First-principles data

Within PBE0, La4Cu6MnS10 [P-1] is found to have a lattice parameter a of 6.642 Å, a b lattice parameter of 7.309 Å, a lattice constant c of 8.804 Å, a lattice angle α of 83.51 °, a ∠(a, c) of 74.52 ° and a lattice angle γ of 89.93 °.
In experiments on DyVO4 (I41/amd), a = 7.143, c = 6.313 Å (zircon). Within LAK, zircon DyVO4 is found to have a lattice parameter a of 7.158 Å and a lattice constant c of 6.337 Å.
Measurements on Sb2S3 (Pnma) find a = 11.311, b = 3.839, c = 11.223 Å (diffraction, on the paper's own axes). Within LAK, stibnite Sb2S3 [Pnma] is found to have a lattice parameter a of 11.987 Å, a b lattice parameter of 3.892 Å and a lattice constant c of 11.942 Å.
In the lab, TmAu3 (Pmmn) shows a = 5.068, b = 6.03, c = 4.93 Å (diffraction, on the paper's own axes). TmAu3 [Pmmn] was studied in BLYP, where its lattice parameter a equals 5.098 Å, its b lattice parameter equals 6.414 Å and its lattice constant c equals 5.180 Å.
When GdFe2 (Fd-3m) is measured, a = 7.367 Å (as prepared, not degassed, possible hydrogen contamination). Within PBEsol, C15 GdFe2 is found to have a lattice parameter a of 7.120 Å.
As measured, WO2 (P21/c) has a = 5.575, b = 4.9, c = 5.663 Å (polycrystal, powder X-ray diffraction, on the paper's own axes). Within BEEF-vdW, monoclinic WO2 is found to have a lattice parameter a of 5.623 Å, a b lattice parameter of 4.949 Å, a lattice constant c of 5.721 Å and a ∠(a, c) of 120.61 °.
As measured, Fe2Mo3O8 (P63mc) has a = 5.775, c = 10.064 Å (hexagonal polar, 1.7 K, neutron powder diffraction). Fe2Mo3O8 [P63mc] was studied in r²SCAN+rVV10, where its lattice parameter a equals 5.763 Å and its lattice constant c equals 9.849 Å.
In experiments on PbS (Fm-3m), a = 5.92 Å (NaCl type, 298 K). galena (PbS) [Fm-3m] was studied in RPBE, where its lattice parameter a equals 6.083 Å.
When PbBr2 (Pnma) is measured, a = 8.059, b = 4.732, c = 9.54 Å (diffraction, on the paper's own axes). Within r²SCAN-L, cotunnite-type PbBr2 [Pnma] is found to have a lattice parameter a of 8.117 Å, a b lattice parameter of 4.758 Å and a lattice constant c of 9.764 Å.
Measurements on NdVO4 (I41/amd) find a = 7.33, c = 6.43 Å (diffraction). NdVO4 [I41/amd] was studied in r²SCAN+rVV10, where its lattice parameter a equals 7.332 Å and its lattice constant c equals 6.428 Å.
Measurements on ZrAu2 (I4/mmm) find a = 3.544, c = 8.732 Å (MoSi2 type). ZrAu2 [I4/mmm] was studied in B3LYP, where its lattice parameter a equals 3.645 Å and its lattice constant c equals 8.857 Å.
When CdCl2 (R-3m) is measured, a = 3.854, c = 17.46 Å (hexagonal). CdCl2 [R-3m] was studied in revTPSS (remark: it relaxed far from the starting structure), where its lattice parameter a equals 3.866 Å and its lattice constant c equals 22.094 Å.
Measurements on PbFeO(BO3) (Pnma) find a = 6.984, b = 5.974, c = 8.345 Å (diffraction, on the paper's own axes). PbFeO(BO3) [Pnma] was studied in r²SCAN+rVV10, where its lattice parameter a equals 6.854 Å, its b lattice parameter equals 5.945 Å and its lattice constant c equals 8.462 Å.
In experiments on Tl3AsS4 (Pnma), a = 8.894, b = 10.855, c = 9.079 Å (diffraction, on the paper's own axes). Tl3AsS4 fangite was studied in SCAN, where its lattice parameter a equals 9.008 Å, its b lattice parameter equals 10.914 Å and its lattice constant c equals 9.169 Å.
Measurements on NaI (Fm-3m) find a = 6.46 Å (300 K). NaI [Fm-3m] was studied in revTPSS, where its lattice parameter a equals 6.498 Å.
Experiment gives MnSn2 (I4/mcm) a = 6.65, c = 5.43 Å (CuAl2 type (C16)). MnSn2 [I4/mcm] was studied in HSE06, where its lattice parameter a equals 6.952 Å and its lattice constant c equals 5.541 Å.